Computed values

We ran HSE on the neutral point defect V_{P} in KNa2Au3P2 (space group No. 166) (32-atom supercell, referenced to the pure elements) (remark: doubtful: it includes the strain energy of another functional's geometry) and found that its formation energy is 2.1 eV. We ran DFT-LDA on Mg2Rh2Zn (space group P4/mbm) and found that its density of states N(E) averaged over approximately EF ± 0.4 eV is 0.551 states/eV per atom. We ran DFT-LDA on TiNi6Ge6 (space group No. 191) and found that its total magnetic moment per atom is 0.0 μB/atom. We ran r²SCAN on a neutral Ni vacancy in Y5Ni2As (space group Fmmm) (32-atom cell) and found that its average nearest-neighbor outward relaxation at the defect site is 0.046 Å and its maximum host-atom displacement Δr_max is 0.120 Å. When the (110) CaBiO2Cl surface (space group No. 11) (10.2 Å thick) is calculated with HSE, the conduction band minimum below the vacuum level is 2.7 eV. When PrCu2Sn2 (space group P4/nmm) is calculated with PBEsol+SOC, the total magnetic moment per atom is 0.4 μB/atom. We ran r²SCAN on the point defect Te_{S} (site 3 of 5) in Hf2Sn2S5Se3 (space group No. 6) (10% Te doping) and found that its calculated largest gap near EF is 0.467 eV and its calculated energy gap between occupied and unoccupied states is 0.467 eV. We ran MS0 on the point defect Sn_{Ga} in Mg2Cu3Ga (space group No. 194) (16.7% Sn doping) and found that its density of states N(E) averaged over approximately EF ± 0.4 eV is 0.253 states/eV per atom. We ran r²SCAN on the (11-20) Mn3N surface (space group No. 187) (6.4 Å thick) (remark: doubtful) and found that its density of states N(E) averaged over approximately EF ± 0.2 eV is 0.541 states/eV per atom, its near-EF spin polarization is 33.20 % and its largest local spin magnetic moment μ_spin is 4.052 Bohr magnetons. When ZrTa5Nb4 (space group No. 123) is calculated with GGA-PBEsol, the formation energy from the elements is 0.0 eV atom⁻¹. We ran HSE on the neutral point defect C_{i} in La4Sn3 (space group No. 220) (28-site supercell) (remark: doubtful: the average over energy may be far from the value at the Fermi level itself, and can even change the other way) and found that its density of states N(E) averaged over approximately EF ± 0.4 eV is 0.349 states/eV per atom. When the (100) surface of Hf2Co2Au (space group P4/mbm) (10.4 Å film) is calculated with HLE17, the vacuum work function is 4.1 eV. When MgMnPd14 (space group No. 123) is calculated with r²SCAN, the density of states N(E) averaged over approximately EF ± 0.4 eV is 1.041 states/eV per atom, the near-EF spin polarization is -14.36 % and the largest local spin magnetic moment μ_spin is 4.279 Bohr magnetons. When osmium ditelluride (OsTe2) (space group No. 58) is calculated with r²SCAN, the V/N is 23 Å³/atom. Measurements on OsTe2 (Pa-3) find a volume of 21.81 Å³/atom (diffraction). We ran r²SCAN on the point defect Si_{Ga} in AgCu2GaS4 (space group No. 121) (substituted fraction x = 1/4) and found that its energy of substitution is -0.4 eV. We ran BEEF-vdW on Nb4InC2Bi (space group No. 187) (remark: doubtful: it includes the strain energy of another functional's geometry) and found that its formation energy from the elements is -0.3 eV atom⁻¹. We ran r2SCAN+D3(BJ) on InGaSe3 (space group No. 12) and found that its unit-cell edge length a is 13.23 Å, its lattice parameter b is 3.845 Å and its lattice parameter c is 10.47 Å. When AgPdAu2Sn16 (space group No. 3) is calculated with MS2 (remark: doubtful: it includes the strain energy of another functional's geometry), the E_mix (ref. PdAuSn8 and AgAuSn8, both P2/c) is -0.463 meV atom⁻¹. We ran HISS on the (001) HfPdAu2 surface (space group No. 59) (20.0 Å thick) and found that its calculated bandgap energy is 0.0 eV. We ran GGA-PBEsol on the point defect Na_{Si} in alpha-quartz silica (space group No. 154) (substituted fraction x = 1/9) and found that its net magnetic moment of the simulation cell (spin only) is 1 Bohr magnetons and its largest local spin magnetic moment μ_spin is 0.379 Bohr magnetons. When MnPbTeO6 (space group No. 149) is calculated with PBEsol+SOC (remark: not the ground state), the total magnetic moment per atom is 0.3 μB/atom. When HgZn2S2Se (space group P3m1) is calculated with Stillinger-Weber (force field), the lowest optical phonon frequency at Γ (imaginary shown as negative) is 60.07 cm⁻¹. When W2S3Se (space group No. 7) is calculated with HSE03, the calculated bandgap energy is 1.5 eV. We ran PET-OMAD-S (machine-learned potential) on the (100) Ca2Ir2In surface (space group No. 127) (10.3 Å thick) and found that its surface energy per unit area is 1.1 J m⁻².